Bi1 O4 Ta1 [#13] by r2SCAN+rVV10 -> V/N 13.2 Å³ per atom; vs lab value: Bi1 O4 Ta1 (Pnna): volume 13.72 Å³/atom (diffraction)
Ca1 I4 Pb1 [#51] by optB86b-vdW -> V/N 41.9 Å³ per atom
SbTeI [C2/m] by r2SCAN+D4 -> V/N 36.3 Å³ per atom; vs lab value: volume 34.63 Å³/atom (diffraction)
Ba1 Cs2 H4 [#138] by r2SCAN+rVV10 -> V/N 29.2 Å³ per atom
Cl1 Hf1 In1 S3 [#51] by r2SCAN+rVV10 -> V/N 23.4 Å³ per atom
F2 I1 Rb1 [#12] by r2SCAN+rVV10 -> V/N 25.0 Å³ per atom
Ba1 Cs2 F4 [#55] by DFT-r2SCAN -> V/N 25.7 Å³ per atom
Li1 Te1 Tl1 [#216] by r2SCAN+rVV10 -> V/N 27.5 Å³ per atom
In2 Te3 Tl2 [#166] by r2SCAN+rVV10 -> V/N 36.1 Å³ per atom
Cu1 Mg2 S4 Sb1 [#160] by r2SCAN+rVV10 -> V/N 19.0 Å³ per atom
Hf1 I2 [#11] by r2SCAN+rVV10 -> V/N 32.0 Å³ per atom
Cr3 S2 Sc1 Se4 [#2] by DFT-HSE06 -> V/N 20.6 Å³ per atom
Cl8 Li3 Na1 Zn2 [#11] by r2SCAN+rVV10 -> V/N 21.0 Å³ per atom
Ba1 Ge1 Mg2 Si1 [#107] by DFT-r2SCAN -> V/N 24.3 Å³ per atom
InPbBi [P-6m2] by DFT-r2SCAN -> V/N 30.9 Å³ per atom
Ac2 S3 Sr1 Te3 [#59] by r2SCAN+rVV10 -> V/N 28.9 Å³ per atom